Calculated properties

| Compound | Space group | System | Theory | Remark | Result | lab value |
|---|---|---|---|---|---|---|
| L12 Fe3Pt | - | +2.4% (110) biaxial strain | LDA (VWN) | - | magnetic moment per atom 2.10 μB/atom | unstrained Fe3Pt (Cu3Au type, Pm-3m): saturation moment per atom 2.24 μB (0 K, ordered state) |
| Mg2PtO4 | Imma | - | r2SCAN+rVV10 | - | theoretical E_g 1.52 eV | - |
| antiperovskite Co3CuN | - | - | SOGGA11 | - | lowest optical phonon frequency at Γ (imaginary shown as negative) 152.7 cm-1 | - |
| GaAl3AsBi3 | P3m1, #156 | - | MACE-MPA-0 (machine-learned potential) | - | formation energy per atom 0.00 eV per atom | - |
| TaOI2 | C2/m, #12 | - | MACE-MPA-0+D3(BJ) (machine-learned potential) | - | cell volume per atom 26.9 Å³/atom | volume 26.61 Å³/atom (293 K, diffraction) |
| InGaAlBAsN3 | P1, #1 | - | optB88-vdW | doubtful: it includes the strain energy of another functional's geometry | formation energy per atom -0.43 eV per atom | - |
| Hf2Pt2TlSb | I-42d | on the lattice of Hf2Pt2AlSb | HSE06 | - | theoretical lowest direct band-gap energy E_dir 1.158 eV | - |
| Hf2PtNiGe2 | R3m, #160 | - | MACE-MPA-0 (machine-learned potential) | - | lowest optical phonon frequency at Γ (imaginary shown as negative) 78.49 cm-1 | - |
| Ca2PdGe | Amm2, #38 | - | LDA+SOC | doubtful: it includes the strain energy of another functional's geometry | formation energy per atom -0.68 eV per atom | - |
| CuAl2AsTe2 | I-4m2, #119 | - | LDA+U | - | lowest optical phonon frequency at Γ (imaginary shown as negative) 56.32 cm-1 | - |
| AlN | Fm-3m, #225 | +1.2% [110]/[001] shear strain | GLLB-SC | - | theoretical lowest direct band-gap energy E_dir 7.939 eV | AlN (F-43m): smallest direct gap 5.93 eV (film, spectroscopic ellipsometry) |
| BaSr2NiSi2O8 | P-3m1 | - | r2SCAN | - | maximum atom-resolved spin moment 1.739 Bohr magnetons | - |
| filled β-cristobalite-type CsTaN2 | - | - | LAK | - | theoretical E_g 2.71 eV | band gap 2.2 eV (powder, diffuse reflectance) |
| Cs2SrPb2Se4 | C2/m, #12 | -0.5% (001) biaxial strain | r2SCAN | - | static relative permittivity 11.0 | - |
| ordered Mg0.5Cd0.25Zn0.25O | P-4m2, #115 | uniaxially strained by -0.5% along [001] | SevenNet-0 (machine-learned potential) | - | energy difference ΔE with respect to the unstrained lattice 0.049 meV atom⁻¹; applied uniaxial stress (σ > 0 for tension) -0.229 GPa | - |
| SrH2PbO2BrCl | Cm | +3% uniaxial strain along [100] | HSE06 | - | theoretical E_g 4.34 eV | - |
| Hf2WTiSi4 | Pmm2, #25 | - | r2SCAN | - | cell volume per atom 16.3 Å³/atom | - |
| Y2Fe2CSi2 | C2/m | at 6 GPa | HSE06 | without LO-TO splitting | maximum zone-center phonon frequency (no LO-TO splitting) 875 cm-1 | - |
| Sr2K2AsPO8 | Amm2, #38 | - | PBEsol | - | formation energy per atom -2.41 eV per atom | - |
| LaYTe2F2 | P2/m | - | SCAN | doubtful: it includes the strain energy of another functional's geometry | formation energy per atom -2.85 eV per atom | - |
| Ca2Pd3Au | R-3m, #166 | - | rMS-RPBEl | - | formation energy per atom -0.70 eV per atom | - |
| TaW3Mo4 | Pmmm, #47 | +0.75% (100) biaxial strain | LAK | - | density of states within about 0.2 eV of the Fermi energy 0.461 states/eV per atom | - |
| ordered Ba2ZnSb0.5As0.5Bi | Cm, #8 | constrained to the Sr4Zn2SbAsBi2 lattice | PBEsol | without LO-TO splitting | maximum zone-center phonon frequency (no LO-TO splitting) 187 cm-1 | - |
| PbCdBr2I2 | C2/m | - | MACE-MPA-0+D3(BJ) (machine-learned potential) | - | lowest optical phonon frequency at Γ (imaginary shown as negative) 30.03 cm-1 | - |
| cubic CdS | F-43m, #216 | +1% (110) biaxial strain | r2SCAN-L | - | cell volume per atom 25.8 Å³/atom | unstrained CdS (F-43m): volume 24.81 Å³/atom (diffraction) |
| TiCo5 | P-62m, #189 | - | PBEsol | without LO-TO splitting | maximum zone-center phonon frequency (no LO-TO splitting) 283 cm-1 | - |
| YIr2B2C | I4/mmm | - | r2SCAN | - | density of states within about 0.2 eV of the Fermi energy 0.311 states/eV per atom; directionally averaged bare plasma frequency 5.127 eV; unscreened plasma energy in the basal plane 5.510 eV; c-axis unscreened plasma energy 4.258 eV; directionally averaged resistivity–mean free path product 12.50 10⁻¹⁶ Ω m²; ρλ figure of merit for basal-plane transport 11.29 10⁻¹⁶ Ω m² | - |
| LuNiGa | P-6m2, #187 | constrained to the LaNiGa lattice | r2SCAN | - | average nearest-neighbor distance 2.707 angstrom; average distance from the Lu site to its 12 nearest neighbors 3.192 angstrom | - |
| WC-type ZrS | P-6m2, #187 | -2% (10-10) biaxial strain | r2SCAN | - | cell volume per atom 17.5 Å³/atom | unstrained ZrS (P4/nmm): volume 19.88 Å³/atom (diffraction) |
| Zr4AsN2S | P-6m2 | - | revTPSS | - | cell volume per atom 15.3 Å³/atom | - |
| ordered Sc2Se1.75S1.25 | C2, #5 | - | HSE06 | - | theoretical E_g 1.59 eV | - |
| SrAlPt2Ga4 | Amm2, #38 | constrained to the SrMgPt2Ga4 lattice | WC | - | theoretical E_g 0.00 eV | - |